## HgZnSSe [P6_3mc]
WC results
remark: doubtful: it includes the strain energy of another functional's geometry
formation energy per atom: -0.42 eV/atom

## CrSnO4 [Cmmm]
GGA-PBEsol results
theoretical band-gap energy: 0.00 eV

## Ni3PtN [Pm-3m]
GGA-PBEsol results
ν_VRH: 0.369
polycrystalline longitudinal sound velocity: 5.449 km/s
transverse sound velocity vt of the polycrystalline aggregate: 2.479 km/s
Debye temperature from elastic constants: 379.6 K

## MoIr [P4/mmm]
r²SCAN results
V/N: 14.7 Å^3/atom
experimental value: MoIr (Pmma): volume 14.64 Å³/atom (diffraction)